First-principles data

WC gives KCrSe2 [R-3m] an energy of formation of -0.82 eV/atom.
DFT (PBEsol) gives Ta2Nb4FeIr [No. 6] a mean distance from the Nb site to its 14 nearest neighbours of 2.948 Å.
r2SCAN meta-GGA gives corundum-type Ga2O3 ((10-10)-plane biaxial strain: -2.4%) a volume of 9.4 Å³/atom. Measurements on unstrained Ga2O3 (C2/m) find a volume of 10.44 Å³/atom (273 K, diffraction).
rMS-RPBEl gives Rh5Fe [No. 123] (10 GPa) (remark: not the ground state) a density of states within about 0.2 eV of the Fermi level of 1.115 states/eV per atom, a spin polarisation near the Fermi level of 3.08 % and a largest spin moment on one atom of 2.619 μB.
HLE17 gives a sheet of NbSe2Cl2 (-2% uniaxial strain in its plane, at right angles to a shortest lattice vector) an ionization energy of 6.90 eV.
vdW-DF3-opt2 predicts that LiCuSe [P63/mmc] has an elastic constant C13 of 22.03 GPa, an elastic constant C33 of 41.43 GPa, an elastic constant C44 of 7.76 GPa, a Poisson's ratio (Hill average) of 0.370, a longitudinal speed of sound in a polycrystal of 3.752 km/s and a transverse speed of sound in a polycrystal of 1.704 km/s.
mBEEF predicts that Ta7V [No. 47] ((100)-plane biaxial strain: +1.6%) has a density of states within about 0.2 eV of the Fermi level of 1.430 states/eV per atom.
r2SCAN meta-GGA predicts that TaC [No. 189] ((10-10)-plane biaxial strain: -1%) has a lattice constant c of 2.971 Å, a density of 13.21 g/cm³, a mean distance to the nearest neighbour of 2.156 Å, a shortest distance from C to its first shell of neighbours of 2.134 Å, a longest distance from C to its first shell of neighbours of 2.208 Å and a strain normal to the (10-10) plane of 1.697 %. Measurements on unstrained TaC (Fm-3m) find a density of 14.3 g/cm³ (298 K).
PET-OMat-S (machine-learned potential) gives BaCaPb [No. 129] an elastic constant C44 of 11.64 GPa, a Poisson's ratio (Hill average) of 0.258, a longitudinal speed of sound in a polycrystal of 2.840 km/s, a transverse speed of sound in a polycrystal of 1.623 km/s and an elastic Debye temperature of 156.1 K.
DFT (PBEsol) gives Fe7Ni [No. 65] an energy of formation of 0.01 eV/atom.
HSE06 hybrid DFT predicts that Zr2Co3Ni [R-3m] (+0.75% biaxial strain in the (10-10) plane) has a density of states within about 0.2 eV of the Fermi level of 0.825 states/eV per atom, an energy relative to the unstrained cell of 1.424 meV/atom and a mean in-plane stress, positive in tension of 2.173 GPa.
r2SCAN meta-GGA gives ordered Cs0.5K0.5Te0.5Se0.5 [No. 156] (+1.2% strain applied along the [11-20] axis) a volume of 45.0 Å³/atom.
r2SCAN meta-GGA predicts that Pb4BiSbBr2 [No. 10] has a volume of 34.4 Å³/atom.
PET-MAD-S 1.6 (machine-learned potential) predicts that Ca3Ag2Ga [No. 123] ((100)-plane biaxial strain: -1%) has an energy relative to the unstrained cell of 1.113 meV/atom and a mean in-plane stress, positive in tension of -0.671 GPa.
DFT-LDA gives ZrTaNi2Au2Al2 [No. 156] an energy of formation of -0.49 eV/atom.
PBEsol+SOC predicts that MnFePdNi [P2/m] (remark: not the ground state) has a density of states within about 0.2 eV of the Fermi level of 0.843 states/eV per atom, a largest spin moment on one atom of 3.346 μB and a largest orbital moment on one atom, in size of 0.060 μB.